calcium yttrium selenide (CaY2Se4) (Imma, No. 74), (1 1 0) surface, thickness t = 5.8 Å by LDA → electron affinity (EA) 3.66 eV
As3In6N2P (P1, No. 1), point defect Ge(As) (site 2 of 3), substituted fraction x = 1/6 by r²SCAN → ΔE_sub 1.18 eV
MoCr2 intermetallic (Fd-3m, No. 227), neutral point defect Mo(Cr), 24-atom host supercell by PBEsol → electronic density of states near the Fermi level (within about 0.4 eV) 1.301 states/eV per atom
CoNi5Cu4 intermetallic (P4/mmm, No. 123) by PBEsol → K0 206 GPa
LaNiO3 (C2/c), (010) surface, 5.4 Å film by PBEsol → surface energy 1.10 J m⁻²
platinum bismuth telluride (Pt2Bi3Te) (P-3, No. 147), point defect Sb(Bi), substituted fraction x = 1/18 by LDA → electronic density of states near the Fermi level (within about 0.4 eV) 0.465 states/eV per atom
WRu6Al5 (Cmmm), neutral W-on-Al antisite (site 3 of 3), 36-atom cell by r²SCAN → mean outward NN displacement Δr around the defect 0.001 angstrom, largest host-atom relaxation distance 0.038 angstrom
CaNb2IrPt (Fmm2) by LDA → electronic density of states near the Fermi level (within about 0.4 eV) 0.754 states/eV per atom
platinum palladium germanide (PtPd2Ge4) (R-3m, No. 166), point defect Ni(Pt), substituted fraction x = 1/4 by SevenNet-l3i5 (machine-learned potential) → ΔE_sub 0.47 eV
S5Te3W4 (Pm, No. 6) by r2SCAN+D3(BJ) → mass density 8.273 g/cm^3, average distance from each atom to its closest neighbor 2.496 angstrom, unit-cell parameter a 5.940 angstrom, unit-cell parameter b 3.271 angstrom, unit-cell edge length c 13.22 angstrom, lattice angle β of the conventional cell 92.94 degrees
AgC2CuN2O2 (P-1, No. 2) by M11 → median of the optical transition energies 12.29 eV
Ru3Pt2Ni intermetallic (Cm, No. 8), (0 1 0) surface, thickness t = 4.1 Å by HSE06 → electronic density of states near the Fermi level (within about 0.2 eV) 0.438 states/eV per atom, spin polarisation near the Fermi level 16.91 %, maximum local spin moment 1.393 μB
wurtzite GaN (P63mc), Sc substituting for Ga, 1 in 18 by PBEsol → median of the optical transition energies 7.161 eV
potassium lithium gallium arsenide (K2LiGaAs2) (Cmce, No. 64), point defect Zn(Ga), substituted fraction x = 1/4 by HSE06 → computed largest eigenvalue gap in the neighborhood of the Fermi level 1.404 eV, computed electronic gap between occupied and empty levels 0.000 eV
ferroelectric lithium niobate (R3c, No. 161), point defect Sb(Li), substituted fraction x = 1/8 by optB88-vdW (remark: doubtful) → total spin moment per cell 0.339 μB, maximum local spin moment 0.065 μB
HfTaAg intermetallic (P4/nmm, No. 129) by PET-OMat-S (machine-learned potential) → mean atomic volume 19.1 Å³/atom
MnRh2Ga intermetallic (Fm-3m, No. 225), (1 1 0) surface, thickness t = 10.6 Å by PBEsol → computed band gap Eg 0.00 eV
B2La3N4 (Immm, No. 71), point defect O(N), substituted fraction x = 1/16 by SevenNet-0 (machine-learned potential) → ΔE_sub -2.60 eV
La2Pd4InAl intermetallic (P-3m1, No. 164) by r²SCAN → electronic density of states near the Fermi level (within about 0.4 eV) 0.517 states/eV per atom
TaWReS6 (Cm), sheet, 3 layers by r2SCAN+D3(BJ) (remark: doubtful) → electron affinity (EA) 4.52 eV
zirconium nickel silicide (ZrNiSi) (Imm2, No. 44), point defect Hf(Zr) (site 1 of 2), substituted fraction x = 1/8 by r²SCAN → ΔE_sub 0.15 eV
Ru2Ni3Cu2 (R-3m) by r2SCAN+rVV10 → magnetic moment 0.30 Bohr magnetons per atom
Pt12PdIn3 intermetallic (P4/mmm, No. 123), point defect Ge(In) (site 1 of 2), substituted fraction x = 1/6 by r²SCAN → ΔE_sub 0.90 eV
Cu2Sb-type manganese aluminum germanide (P4/nmm, No. 129), point defect Pd(Mn), substituted fraction x = 1/8 by SevenNet-l3i5 (machine-learned potential) → ΔE_sub -0.17 eV
nickel germanide (Ni3Ge) (I4/mmm, No. 139), (1 0 0) surface, thickness t = 3.6 Å by SCAN+rVV10 (remark: doubtful: it includes the strain energy of another functional's geometry) → surface energy 2.33 J m⁻²
cubic perovskite cesium strontium fluoride, point defect O(F), substituted fraction x = 1/21 by r²SCAN → ΔE_sub 4.14 eV
lutetium molybdenum oxide (Lu2MoO6) (I-42m, No. 121), point defect Sc(Lu), substituted fraction x = 1/8 by LDA → computed largest eigenvalue gap in the neighborhood of the Fermi level 3.451 eV, computed electronic gap between occupied and empty levels 3.451 eV
W3SeS (Cmcm) by HSE06 → computed band gap Eg 0.00 eV
Co2GaIr2Ti2Zn (P-4m2, No. 115), point defect Mo(Ti) (site 2 of 2), substituted fraction x = 1/8 by r²SCAN → electronic density of states near the Fermi level (within about 0.4 eV) 0.367 states/eV per atom, spin polarisation near the Fermi level 59.53 %, total spin moment per cell 6.413 μB, maximum local spin moment 1.302 μB
PdNi3 (P4/mmm) by mBEEF → magnetic moment 0.63 Bohr magnetons per atom [measured: Ni0.75Pd0.25 (alloy, Fm-3m): saturation moment per atom 0.59 μB]
CdHg4Se2Te3 (F222), Sb substituting for Te (next to 4 Hg), 1 in 9 by PET-OMat-S (machine-learned potential) → ΔE_sub 0.84 eV
AsSbSc2(1 1 0) surface (P4/mmm, No. 123), thickness t = 16.9 Å by optB86b-vdW → workfunction 4.53 eV